DFT results

Compound  Symmetry  Case  experiment  Method  Remark  Result
WMoN2  Pmm2  -  -  r2SCAN+rVV10  -  density of states N(E) averaged over approximately EF ± 0.2 eV 0.505 states/eV per atom
ReMoSSe3  P3m1  -  -  DFT (LDA)  -  density of states N(E) averaged over approximately EF ± 0.2 eV 0.438 states/eV per atom
hexagonal FeAs  P63/mmc  initial symmetry P63/mmc  FeAs (orthorhombic MnP-type, Pnma): ordered moment 0.5 μB (powder, for Fe, 12 K, neutron diffraction)  MS2  -  density of states N(E) averaged over approximately EF ± 0.2 eV 0.678 states/eV per atom; average vF 4.077 10⁵ m/s; spin polarization ratio near the Fermi energy -7.78 %; largest local spin magnetic moment μ_spin 0.712 Bohr magnetons
monoclinic ZrTiSe4  P2/m  (100) biaxial strain, ε∥ = +2.4%, ε⊥ = 0  -  DFT-PBEsol  -  density of states N(E) averaged over approximately EF ± 0.2 eV 0.143 states/eV per atom
orthorhombic PdSn  -  under biaxial strain of +1% in the (010) plane  -  PW91  -  density of states N(E) averaged over approximately EF ± 0.2 eV 0.242 states/eV per atom
tetragonal Cu3AuBr4  I4/mmm  -  -  PW91  doubtful  density of states N(E) averaged over approximately EF ± 0.2 eV 0.207 states/eV per atom
LuScAuGa  F-43m  -  -  DFT (LDA)  -  density of states N(E) averaged over approximately EF ± 0.2 eV 0.704 states/eV per atom; average vF 3.743 10⁵ m/s
L12 ScAl3  -  -  shear modulus 68 GPa, Young's modulus 164.2 GPa (polycrystal, ultrasonic pulse echo)  optB86b-vdW  -  density of states N(E) averaged over approximately EF ± 0.2 eV 0.316 states/eV per atom; Hill-averaged shear modulus GH 69.86 GPa; E_Hill 165.8 GPa; C11 179.6 GPa; C12 42.60 GPa; C44 70.77 GPa
rhombohedral Mo2Ru3  R-3m  under biaxial strain of -1% in the (10-10) plane  -  PW91  -  density of states N(E) averaged over approximately EF ± 0.2 eV 1.240 states/eV per atom
trigonal WMo2CrN4  P3m1  under biaxial strain of -1% in the (0001) plane  -  DFT-PBE  doubtful  density of states N(E) averaged over approximately EF ± 0.2 eV 0.480 states/eV per atom; E_strain 4.619 meV per atom; average in-plane normal stress (+ tensile, − compressive) -7.377 GPa
tetragonal PbCuPF  P4/mmm  -  -  DFT (LDA)  -  density of states N(E) averaged over approximately EF ± 0.2 eV 0.206 states/eV per atom; average vF 10.26 10⁵ m/s
Si5C3Ge2  Imm2  +1% biaxial strain in the (001) plane  -  DFT-PBEsol  -  density of states N(E) averaged over approximately EF ± 0.2 eV 0.153 states/eV per atom; E_strain 1.732 meV per atom; average in-plane normal stress (+ tensile, − compressive) 2.258 GPa
trigonal PbSi3C3Sn  P3m1  constrained to the GeSi3C3Sn lattice  -  r2SCAN+rVV10  -  density of states N(E) averaged over approximately EF ± 0.2 eV 0.371 states/eV per atom
Cd2SeTe  -  2D slab  -  rev-vdW-DF2  -  density of states N(E) averaged over approximately EF ± 0.2 eV 0.206 states/eV per atom
tetragonal Pt6InSb  P4/mmm  -  -  DFT-PBEsol  -  density of states N(E) averaged over approximately EF ± 0.2 eV 0.375 states/eV per atom
tetragonal TaGeSi  I4mm  -  -  RPBE  -  density of states N(E) averaged over approximately EF ± 0.2 eV 0.289 states/eV per atom
tetragonal Sr2ZrOsO6  P4/mmm  -  -  DFT-PBE  -  density of states N(E) averaged over approximately EF ± 0.2 eV 0.326 states/eV per atom; spin polarization ratio near the Fermi energy 3.72 %; largest local spin magnetic moment μ_spin 0.252 Bohr magnetons
VSn2S3Se3  P3m1  -  -  DFT (LDA)  -  density of states N(E) averaged over approximately EF ± 0.2 eV 0.272 states/eV per atom; spin polarization ratio near the Fermi energy 68.58 %; largest local spin magnetic moment μ_spin 1.438 Bohr magnetons
tetragonal Ag3In2Sn  P4/mmm  -  -  DFT-PBEsol  -  density of states N(E) averaged over approximately EF ± 0.2 eV 0.380 states/eV per atom
L10 NiFe  P4/mmm  -  Fe0.5Ni0.5 (alloy, Fm-3m): ordered moment 2.6 μB (for Fe, neutron diffraction and magnetometry)  DFT-PBE  -  density of states N(E) averaged over approximately EF ± 0.2 eV 0.632 states/eV per atom; average vF 4.527 10⁵ m/s; spin polarization ratio near the Fermi energy -46.94 %; largest local spin magnetic moment μ_spin 2.652 Bohr magnetons
tetragonal Ti2S2Te  I41md  constrained to the Ga2S2Te lattice  -  WC  -  density of states N(E) averaged over approximately EF ± 0.2 eV 1.179 states/eV per atom; spin polarization ratio near the Fermi energy 20.62 %; largest local spin magnetic moment μ_spin 0.436 Bohr magnetons
rhombohedral Nb3W3Al2  R32  -  -  DFT-PBEsol  -  density of states N(E) averaged over approximately EF ± 0.2 eV 0.918 states/eV per atom
trigonal TaHfN  P31m  -  -  SCAN  -  density of states N(E) averaged over approximately EF ± 0.2 eV 0.348 states/eV per atom
monoclinic Pb2CGe  Cm  -  -  revPBE+D3(BJ)  -  density of states N(E) averaged over approximately EF ± 0.2 eV 0.164 states/eV per atom